We ran LDA on rhombohedral CsClF6 [R-3, no. 148] and found that its formation enthalpy is -1.51 eV/atom.

We ran PBEsol on PbCd3S4 [Pm] and found that its E_onset (α = 10 μm⁻¹) is 2.236 eV, its reflectance at 589 nm is 27.24 %, its real part of the complex refractive index at 589 nm is 3.137, its extinction coefficient at 589 nm is 0.362, its real part of the complex refractive index at 193 nm is 1.840 and its extinction coefficient at 193 nm is 1.781.

When ErOF [Cmme] is calculated with r2SCAN, the cell volume per atom is 11.4 A^3/atom.

When rhombohedral HfTaV2O6 [R3, no. 146] (pressurized to 10 GPa) is calculated with PBEsol, the magnetic moment per atom is 0.10 Bohr magnetons per atom.

When tetragonal CuSnSb2 [I-42d, no. 122] (under biaxial strain of +0.75% in the (001) plane) is calculated with LDA, the electronic DOS in a window of about ±0.2 eV centered on the Fermi energy is 0.518 states/eV per atom.

We ran rVV10 on monoclinic C2N4O4S3 [C2/c, no. 15] (under biaxial strain of -2% in the (001) plane) and found that its cell volume per atom is 14.4 A^3/atom. When unstrained C2N4O4S3 (C2/c) is measured, the volume is 15.61 Å³/atom (293 K, diffraction).

When U2CoS5 [C2/c] (+3% biaxial strain in the (001) plane) is calculated with PBEsol+SOC, the electronic DOS in a window of about ±0.4 eV centered on the Fermi energy is 1.405 states/eV per atom, the maximum spin magnetic moment on a single atom is 1.334 μ_B and the maximum absolute site-resolved orbital moment m_orb is 1.575 μ_B.

We ran PBEsol+D3 on C2H9N4Se4P [Cc] and found that its theoretical band-gap energy is 2.27 eV.

When hexagonal Fe4InGaN2 [P-6m2, no. 187] is calculated with PBEsol, the polycrystalline transverse sound velocity is 3.211 km s⁻¹ and the Debye temperature from elastic constants is 480.9 K.

When Cr2Ge4SeTe5 [C2/m] is calculated with r2SCAN, the electronic DOS in a window of about ±0.4 eV centered on the Fermi energy is 0.280 states/eV per atom, the spin polarisation of the electronic states near the Fermi level is 89.84 % and the maximum spin magnetic moment on a single atom is 3.867 μ_B.

We ran PBEsol on cubic Sr3SnSe [Pm-3m, no. 221] and found that its bulk modulus K is 31 GPa.

When tetragonal LaCuV2O7Cl [P4/mmm, no. 123] is calculated with HSE06, the magnetic moment per atom is 0.08 Bohr magnetons per atom.

When hexagonal MgScAu [P-62m, no. 189] is calculated with r²SCAN+SOC, the electronic DOS in a window of about ±0.2 eV centered on the Fermi energy is 0.789 states/eV per atom.

When MoRu4Al3 [P4/mmm] is calculated with PET-OMAD-S (machine-learned potential), the minimum optical phonon frequency ω_min at the Γ point (imaginary modes negative) is 147.4 1/cm.

When Ca2SbPO6 [Cmcm] is calculated with r2SCAN, the effective mass of electrons is 0.90 m_0.

When monoclinic SO2 [P2_1, no. 4] is calculated with DSH, the theoretical band-gap energy is 6.57 eV.